Simulation summary

AuAsO4 (#82), (100)-oriented surface, 9.0 Å thick
functional: TASK
E_vac − E_CBM: 6.0 eV

Mg2Ga2S5 (#164), ultrathin sheet, layer number N = 1
functional: r²SCAN+rVV10
ionization potential: 5.7 eV

CuMoO4-III, F-on-O substitution (next to 1 Cu and 1 Mo), substitution level 1/16
functional: DFT-r2SCAN
remark: not the ground state
calculated largest eigenvalue gap in the neighborhood of the Fermi level: 0.246 eV
calculated occupied-unoccupied gap: 0.000 eV

monoclinic NiCo2Se4, (001)-oriented surface, 15.8 Å thick
functional: TM
work function: 5.1 eV

TaNb2Mn3 (#123), neutral H at an interstitial site, calculated in a cell of 24 atoms
functional: MS1
density of electronic states g(E) within roughly 0.4 eV on either side of the Fermi level: 0.344 states/eV per atom

Y8GaSe4S3 (#166)
functional: PET-OMAD-S (machine-learned potential)
isotropic shear modulus μ (Hill approximation): 38.82 GPa
Hill Young's modulus E_H: 101.1 GPa
second-order elastic constant C11: 132.7 GPa
second-order elastic constant C12: 47.32 GPa
second-order elastic constant C13: 72.22 GPa
second-order elastic constant C33: 120.1 GPa

low cristobalite (SiO2), (101)-oriented surface, 8.2 Å thick
functional: HISS
calculated band gap: 8.4 eV
measured: bulk SiO2 (hexagonal, P3121): band gap = 8.9 eV (direct)

Sr2Ag4Te3S (#38)
functional: PET-MAD-S 1.6+D3(BJ) (machine-learned potential)
highest Γ-point phonon frequency of the simulation cell: 187.6 cm^-1

SrCa3Zn2 (P4mm), Au substituting for Zn (next to 4 Ca and 4 Sr), 1 in 8
functional: DFT-HSE06
density of electronic states g(E) within roughly 0.4 eV on either side of the Fermi level: 0.696 states/eV per atom

HfZr3Au2 (#99), (110)-oriented surface, 4.6 Å thick
functional: DFT-HSE06
work function: 4.1 eV

huntite CaMg3C4O12, S-on-O substitution (site 2 of 3), substitution level 1/24
functional: PBEsol+D3(BJ)
remark: doubtful: it includes the strain energy of another functional's geometry
energy of substitution: 4.1 eV

LaRh2P2 (#139)
functional: optB88-vdW
remark: doubtful: it includes the strain energy of another functional's geometry
E_form: -1.1 eV atom⁻¹

Nb4C5 (#87)
functional: LAK
density of electronic states g(E) within roughly 0.4 eV on either side of the Fermi level: 0.359 states/eV per atom

Zr6B2CS3 (#2)
functional: OFR2
density of electronic states g(E) within roughly 0.4 eV on either side of the Fermi level: 0.335 states/eV per atom

LaZnAsN (P63mc), neutral N vacancy, 32-atom cell, from the pure elements
functional: r²SCAN+SOC
remark: doubtful: it includes the strain energy of another functional's geometry
formation energy E_f: -1.1 eV

RhAl2 (#189), (10-10)-oriented surface, 12.3 Å thick
functional: optB88-vdW
density of electronic states g(E) within roughly 0.2 eV on either side of the Fermi level: 0.444 states/eV per atom

Cs2NbBr2I4 (#139), Bi-on-Nb substitution, substitution level 1/4
functional: vdW-DF-C09
density of electronic states g(E) within roughly 0.4 eV on either side of the Fermi level: 0.605 states/eV per atom

La6RhCo (#148), Ni-on-Rh substitution, substitution level 1/4
functional: HSEsol
density of electronic states g(E) within roughly 0.4 eV on either side of the Fermi level: 0.861 states/eV per atom

Zr2CS MAX phase (#194)
functional: DFT-r2SCAN
lattice parameter a: 3.428 Å
c: 12.20 Å
density: 6.061 g/cc
mean NN distance: 2.418 Å
separation of the closest pair of atoms: 2.327 Å
measured: a = 3.412, c = 12.145 Å (powder XRD), density = 6.2 g/cm³ (theoretical density from lattice parameters)

InGa4AsSb4 (R3m), (11-20) surface, 6.5 Å film
functional: DFT (LDA)
calculated E_g^dir: 0.440 eV

TaNbCo2 (P21/m), (010) surface, 7.8 Å film
functional: DFT-r2SCAN
mean NN distance: 2.420 Å
geometric slab thickness excluding atomic radii: 5.921 Å
separation of the closest pair of atoms: 2.408 Å

Ca2ZnGa6 (C2/m), neutral Ga-on-Zn antisite, 36-atom cell
functional: DFT-PBEsol
density of electronic states g(E) within roughly 0.4 eV on either side of the Fermi level: 0.337 states/eV per atom

monoclinic Nb6C5, Na-on-Nb substitution (site 1 of 2), substitution level 1/18
functional: r²SCAN+SOC
remark: doubtful: it includes the strain energy of another functional's geometry
energy of substitution: 3.4 eV

Ti5TaN6 (#12), (010)-oriented surface, 9.0 Å thick
functional: r²SCAN+D3(BJ)-ATM+SOC
work function: 2.9 eV